Formula & Space group & Case & Theory & Volume [Å^3/atom] & measured \\
\hline
beta-trisilicon tetranitride & - & -2% uniaxial strain along [0001] & GFN1-xTB (tight binding) & 11.2 & unstrained Si3N4 (P63/m): volume 10.42 Å³/atom (diffraction) \\
Cu3NiAl8 & Pm-3m, cubic & - & MS-B86bl & 15.7 & - \\